First-principles data

We ran HSE12 on Hf$_{2}$N$_{2}$Se in P-3m1, #164 and found that its computed E$_{g}$^dir is 3.134 eV. When CsNaS in R-3m, #166 is calculated with DFT-HSE06, the computed E$_{g}$^dir is 2.933 eV. When Rb$_{2}$CdO$_{2}$ in Ibam, #72 (in the unit cell of Rb$_{2}$ZnO$_{2}$) is calculated with DFT-HSE06, the computed E$_{g}$^dir is 3.140 eV. When RbInSe in Cmcm (+2% uniaxial strain along [010], other dimensions held) is calculated with r²SCANh, the computed E$_{g}$^dir is 0.523 eV. When Al$_{2}$PSb in P3m1, #156 (uniaxial strain ∥ [11-20]: -1.5%) is calculated with TM, the computed E$_{g}$^dir is 0.420 eV. When Ca$_{3}$PbS$_{4}$ in P4/mmm, #123 is calculated with MS1, the computed E$_{g}$^dir is 1.419 eV. When ZnSnF$_{6}$ in R-3, #148 is calculated with DFT-HSE06, the computed E$_{g}$^dir is 6.361 eV. We ran HSE06+D3 on Bi4Sb2S3 in P-3m1 (+2.25% biaxial strain in the (0001) plane) and found that its computed E$_{g}$^dir is 0.930 eV, its strain-induced change in total energy is 8.821 meV per atom and its mean in-plane stress σ$_{∥}$ (positive = tensile) is 2.211 GPa. We ran GLLB-SC on KNa$_{2}$VO$_{4}$ in I-42m, #121 (under an applied pressure of 2.5 GPa) and found that its computed E$_{g}$^dir is 6.123 eV. When SnPbBe2SeTe3 in Pm is calculated with BEEF-vdW, the computed E$_{g}$^dir is 0.863 eV. We ran r²SCAN+rVV10 on Cu$_{2}$AlBSe$_{4}$ in I-4, #82 (uniaxial strain ∥ [001]: +1.5%) and found that its computed E$_{g}$^dir is 1.781 eV. When Mg$_{2}$GeO$_{4}$ in P-3m1, #164 is calculated with PBEsol+D3(BJ), the computed E$_{g}$^dir is 3.530 eV. Measurements on Mg2GeO4 (spinel, Fd-3m) find an optical gap of 5.1 eV (film, spectroscopic ellipsometry). We ran GW (G0W0@r²SCAN) on rock-salt MgO and found that its computed E$_{g}$^dir is 7.754 eV. As measured, it has a band gap of 7.8 eV (direct). When SnSi$_{7}$ in Pmm2, #25 (in the unit cell of GeSi$_{7}$) is calculated with WC (remark: doubtful: the gap is so narrow that the bands may be crossed or inverted), the computed E$_{g}$^dir is 0.228 eV. When Li$_{3}$PO$_{4}$ in I-42m, #121 is calculated with DFT-PBEsol, the computed E$_{g}$^dir is 6.524 eV. In the lab, Li3PO4 (Pnma) shows an optical gap of 8.16 eV (single crystal, 293 K, optical absorption edge at K = 100 cm-1). When Ba2BiNbO6 in R-3 (+1% biaxial strain in the (0001) plane) is calculated with DFT-PBEsol, the computed E$_{g}$^dir is 2.089 eV. In the lab, Ba2BiNbO6 (double perovskite, R-3) shows a smallest direct gap of 3.24 eV (film, UV-vis transmission and reflection). When Rb$_{2}$LiInF$_{6}$ in Fm-3m, #225 is calculated with DFT-HSE06, the computed E$_{g}$^dir is 7.791 eV. We ran WC on Mg2SeTe in R-3m (-1.6% biaxial strain in the (0001) plane) and found that its computed E$_{g}$^dir is 1.379 eV. We ran DFT-HSE06 on Ba$_{2}$Mg$_{2}$O$_{2}$SeTe in P3m1, #156 and found that its computed E$_{g}$^dir is 2.992 eV. We ran DFT-HSE06 on zinc-blende AlP in F-43m (+3% shear strain between [110] and [001]) and found that its computed E$_{g}$^dir is 3.974 eV. When unstrained AlP (F-43m) is measured, the smallest direct gap is 3.6 eV (298 K). When ScGaAl2N4 in P3m1 (at 3 GPa) is calculated with DFT-r2SCAN, the computed E$_{g}$^dir is 3.518 eV. We ran DFT-HSE06 on ScAlO$_{3}$ in Pm-3m, #221 and found that its computed E$_{g}$^dir is 3.832 eV. We ran DFT-PBEsol on α-SnS in Pnma, #62 (uniaxial strain ∥ [010]: -0.75%) and found that its computed E$_{g}$^dir is 0.672 eV. As measured, unstrained SnS (orthorhombic, Pnma) has a smallest direct gap of 1.3 eV. When CdTiSeO6 in P312 is calculated with evGW0@PBEsol, the computed E$_{g}$^dir is 4.148 eV. We ran GW (G0W0@r²SCAN) on Cu$_{4}$SnSiS$_{6}$ in Cm, #8 and found that its computed E$_{g}$^dir is 0.838 eV. When Cu2Sn0.5Si0.5S3 (alloy, Cc) is measured, the band gap is 1.4 eV. When CaCdAl$_{8}$O$_{14}$ in C2, #5 (uniaxial strain ∥ [010]: -0.75%) is calculated with DFT-HSE06, the computed E$_{g}$^dir is 5.242 eV. When InAl$_{4}$N$_{2}$P$_{3}$ in R3m, #160 is calculated with HISS+SOC, the computed E$_{g}$^dir is 1.118 eV and the hole eff. mass (directional harmonic avg.) is 0.386 m0. We ran SCAN+rVV10 on Au2SiTe3 in Cmc21 and found that its computed E$_{g}$^dir is 1.140 eV. We ran DD-PBE0 on ZnInAsSe in R3m, #160 and found that its computed E$_{g}$^dir is 0.730 eV. We ran DD-r²SCANH on Ca$_{3}$ZnO$_{4}$ in Pm, #6 and found that its computed E$_{g}$^dir is 4.803 eV. When Sn2F3I in Cmcm is calculated with PBEsol+D3, the computed E$_{g}$^dir is 2.602 eV. When Sb2Te3 in P-1 is calculated with HSE06+D3(BJ), the computed E$_{g}$^dir is 0.831 eV.